Computed values

YCdKF6 (P312, #149) | GGA-PBEsol (remark: doubtful) | m_h* (harmonic average over directions) 8.474 mₑ
HgAg2SiSeTe3 (Cm, #8) | HSEsol+SOC | frequency of the lowest Γ-point optical mode (negative values denote imaginary frequencies) 22.61 cm-1
WCuAl (P3112) | GGA-PBEsol | average DOS within approximately ±0.2 eV of the Fermi level 0.615 states/eV per atom | stiffness matrix element C11 224.2 GPa | stiffness matrix element C12 163.1 GPa | stiffness matrix element C13 129.0 GPa | stiffness matrix element C33 335.2 GPa | stiffness matrix element C44 67.47 GPa
Al4P3N (P-43m, #215) | r²SCAN | cell volume per atom 17.4 Å3/atom
La4In4SeS (C2/m) | r²SCAN | theoretical density 6.485 g/cm³ | average nearest-neighbour interatomic distance 2.952 Å | length of lattice vector a 15.98 Å | unit-cell edge length b 4.595 Å | unit cell dimension c 7.961 Å | cell angle beta (conventional cell) 99.52 deg
rhombohedral Bi2Se3 | r2SCAN+D3(BJ) | cell volume per atom 29.0 Å3/atom [observed: volume = 28.38 Å³/atom (diffraction)]
Sn5Ge4Si3 (P3m1, #156) | rev-vdW-DF2 (remark: doubtful: it includes the strain energy of another functional's geometry) | enthalpy of formation 0.14 eV atom⁻¹
B27 TiSi | r²SCAN | enthalpy of formation -0.80 eV atom⁻¹ [observed: formation enthalpy = -39.2 kcal/mol (298 K)]